DFT results

ZnNi5 (#65) was studied in r2SCAN, where its DOS near EF (about ±0.2 eV) equals 0.951 states/eV per atom, its spin polarization around the Fermi energy equals -61.30 % and its maximum atom-resolved spin moment equals 0.621 Bohr magnetons.
CoNi4Cu3 (#10) was studied in LDA, where its DOS near EF (about ±0.2 eV) equals 1.179 states/eV per atom, its spin polarization around the Fermi energy equals -55.15 % and its maximum atom-resolved spin moment equals 1.607 Bohr magnetons.
RhNiAgTi3 (#38) was studied in vdW-DF, where its DOS near EF (about ±0.2 eV) equals 1.362 states/eV per atom.
Within HSEsol, Ru2CoNi2Al3 (#160) (+3% [1-100] uniaxial strain) (remark: doubtful: the cells may be in different spin or electronic states, so their differences needn't come from the stated change) is found to have a DOS near EF (about ±0.2 eV) of 0.266 states/eV per atom, a spin polarization around the Fermi energy of -4.47 % and a maximum atom-resolved spin moment of 2.346 Bohr magnetons.
Within HSE06, Ti2ZrSe5Te (#156) (biaxial ε∥ = +1.5%, (0001) plane) (remark: doubtful: the average over energy may be far from the value at the Fermi level itself, and can even change the other way) is found to have a DOS near EF (about ±0.2 eV) of 0.148 states/eV per atom.
Hg2BeTe3 (#164) was studied in PBEsol, where its DOS near EF (about ±0.2 eV) equals 0.489 states/eV per atom.
Within LDA, Heusler MnCo2Sn is found to have a DOS near EF (about ±0.2 eV) of 0.349 states/eV per atom, a mean carrier speed at the Fermi energy of 5.092 10⁵ m/s, a spin polarization around the Fermi energy of 76.69 % and a maximum atom-resolved spin moment of 3.104 Bohr magnetons. When MnCo2Sn (Fm-3m) is measured, the ordered moment is 3.6 μB (L2_1, for Mn).
HfPd8 (#139) (+3% [001] uniaxial strain, lateral dimensions fixed) was studied in r²SCAN+SOC, where its DOS near EF (about ±0.2 eV) equals 0.919 states/eV per atom, its strain-induced change in total energy equals 9.247 meV per atom and its uniaxial stress (tension positive) equals 6.046 GPa.
Within HISS, Zr3Pd (Pm-3n) is found to have a DOS near EF (about ±0.2 eV) of 0.808 states/eV per atom, a Hill shear modulus of 25.57 GPa, a VRH Young's modulus of 71.77 GPa, an elastic stiffness coefficient c11 of 189.9 GPa, an elastic stiffness coefficient c12 of 91.14 GPa and an elastic stiffness coefficient c44 of 15.91 GPa.
Within GW (G0W0 from PBEsol), hexagonal close-packed zinc metal (remark: doubtful: the k-mesh, or the interpolation on it, may be too coarse) is found to have a DOS near EF (about ±0.2 eV) of 0.218 states/eV per atom and a mean carrier speed at the Fermi energy of 13.22 10⁵ m/s.
Within HSE06, In4AlN3As2 (#8) is found to have a DOS near EF (about ±0.2 eV) of 0.046 states/eV per atom.
Within rev-vdW-DF2, ordered Ge0.8Si0.2C (#160) (at p = 4 GPa) is found to have a DOS near EF (about ±0.2 eV) of 0.163 states/eV per atom.
Within SCAN, FeCo2Ga (Fm-3m) is found to have a DOS near EF (about ±0.2 eV) of 0.366 states/eV per atom, a mean carrier speed at the Fermi energy of 5.104 10⁵ m/s, a spin polarization around the Fermi energy of 6.33 % and a maximum atom-resolved spin moment of 2.896 Bohr magnetons.
Within vdW-DF-cx, WMoCo (Imm2) is found to have a DOS near EF (about ±0.2 eV) of 1.215 states/eV per atom and a mean carrier speed at the Fermi energy of 2.576 10⁵ m/s.
Ti3CrB4 (#166) (in the unit cell of Ti3CrC4) was studied in r2SCAN, where its DOS near EF (about ±0.2 eV) equals 0.323 states/eV per atom.
Within LDA, Co2NiIn2 (#160) is found to have a DOS near EF (about ±0.2 eV) of 1.411 states/eV per atom, a spin polarization around the Fermi energy of -67.34 % and a maximum atom-resolved spin moment of 1.410 Bohr magnetons.
Within LDA, Ca2PtZn2 (#71) is found to have a DOS near EF (about ±0.2 eV) of 0.577 states/eV per atom.
Within SCAN, V2Pt3Zn (P4/mmm) (+1.6% biaxial strain in the (110) plane) is found to have a DOS near EF (about ±0.2 eV) of 0.538 states/eV per atom.
Within PBEsol+SOC, BaYCo2O5 (#123) (spin polarization neglected) is found to have a DOS near EF (about ±0.2 eV) of 1.035 states/eV per atom.
Within HSEsol, SrCa6 (#148) is found to have a DOS near EF (about ±0.2 eV) of 1.115 states/eV per atom.
molybdenum oxide dibromide (#12) was studied in GAM, where its DOS near EF (about ±0.2 eV) equals 0.416 states/eV per atom.
Within LDA, YCoIn (C2/m) is found to have a DOS near EF (about ±0.2 eV) of 0.918 states/eV per atom.
SrNiPdSi (#160) was studied in PBEsol, where its DOS near EF (about ±0.2 eV) equals 0.556 states/eV per atom and its mean carrier speed at the Fermi energy equals 5.728 10⁵ m/s.
RuCu3Al3 (#160) (+2% [11-20] uniaxial strain, lateral dimensions fixed) was studied in AM05, where its DOS near EF (about ±0.2 eV) equals 0.540 states/eV per atom.
W3Pt2Ni (P4/mmm) was studied in PBEsol, where its DOS near EF (about ±0.2 eV) equals 0.687 states/eV per atom, its Hill shear modulus equals 156.0 GPa, its VRH Young's modulus equals 401.5 GPa, its elastic stiffness coefficient c11 equals 637.9 GPa, its elastic stiffness coefficient c12 equals 109.6 GPa and its elastic stiffness coefficient c13 equals 209.2 GPa.
LaZnAl2Ga (#107) was studied in PBEsol, where its DOS near EF (about ±0.2 eV) equals 0.328 states/eV per atom.
rutile-type palladium difluoride (#136) (relaxed from the Pnnm structure) was studied in SCAN+rVV10, where its DOS near EF (about ±0.2 eV) equals 0.789 states/eV per atom and its energy relative to the rutile phase equals 0.00 meV per atom.
Within WC, NiPt (#38) is found to have a DOS near EF (about ±0.2 eV) of 1.686 states/eV per atom, a spin polarization around the Fermi energy of -67.27 % and a maximum atom-resolved spin moment of 0.825 Bohr magnetons. As measured, Ni0.5Pt0.5 (alloy, Fm-3m) has an ordered moment of 0.28 μB (for Ni, magnetic diffuse neutron scattering).
Within HSE06, UNi2Si2 (P4/nmm) is found to have a DOS near EF (about ±0.2 eV) of 0.325 states/eV per atom, a spin polarization around the Fermi energy of 2.15 % and a maximum atom-resolved spin moment of 1.937 Bohr magnetons.
ZnZr4In5 (P4/mmm) (on the lattice of MgZr4In5) was studied in HSE06, where its DOS near EF (about ±0.2 eV) equals 0.453 states/eV per atom.
Within MGGAC, NbPd2 (Immm) (+3% uniaxial strain along [100], other dimensions held) is found to have a DOS near EF (about ±0.2 eV) of 0.607 states/eV per atom and a mean carrier speed at the Fermi energy of 5.237 10⁵ m/s.
Within PBEsol, MgFe3O4 (#221) (120° spin configuration) is found to have a DOS near EF (about ±0.2 eV) of 0.927 states/eV per atom and a maximum atom-resolved spin moment of 3.494 Bohr magnetons.